1. BaPd2P2 in Cmme, nickel at the palladium position (4-fold site), on 1 of 12 sublattice sites: r²SCAN substitution energy 0.38 eV
2. InBiS2 in P21/m, (100) facet, slab thickness = 12.5 Å: PET-OMAD-S (machine-learned potential) surface energy 0.22 J/m2
3. ordered Zr0.5Ti0.5Se2 in P2/m, platinum at the titanium position, on 1 of 4 sublattice sites: HSE06 density of states within about 0.4 eV of the Fermi level 0.040 states/eV per atom
4. LaIr3Pt2 in P6/mmm, potassium at the lanthanum position, on 1 of 6 sublattice sites: r²SCAN density of states within about 0.4 eV of the Fermi level 0.815 states/eV per atom
5. Rb2NiSb2, (100) film, about 7 Å thick (on the ordered crystal's own axes), with Bi for the outermost Sb: HSE12 electron affinity 1.87 eV
6. kagome-staircase Ni3V2O8, aluminum at the vanadium position, on 1 of 4 sublattice sites: SCAN0 (remark: doubtful: the run may have ended in a false, metastable or unconverged electronic or spin state) calculated widest gap near the Fermi level 1.677 eV, calculated gap between filled and empty levels 0.000 eV; vs measured: undoped Ni3V2O8 (Kagome staircase, Cmce): band gap = 2.29 eV (single crystal, 300 K, optical absorption)
7. Y2C2Se in P-1, Ta substituting for Y, 1 in 12: r²SCAN-L density of states within about 0.4 eV of the Fermi level 0.312 states/eV per atom
8. CaLa2Cu2Al7 in C2/m, neutral antisite calcium on the lanthanum sublattice, calculated in a cell of 36 atoms: HSE06 density of states within about 0.4 eV of the Fermi level 0.343 states/eV per atom
9. V2O5 in Fdd2, neutral hydrogen in an interstitial position, calculated in a cell of 28 atoms: r²SCAN largest shift of a host atom 0.283 Å
10. SrLa4Ag5 in P4/mmm, (110) facet, slab thickness = 5.3 Å: HISS calculated band gap 0.00 eV
11. LaRu2Ga2 in I4/mmm, Au substituting for Ru, 1 in 10: HSE06 density of states within about 0.4 eV of the Fermi level 0.334 states/eV per atom
12. Hf3Rh2CuGaAl2 in Amm2: GGA-PBEsol volume 16.2 Å³/atom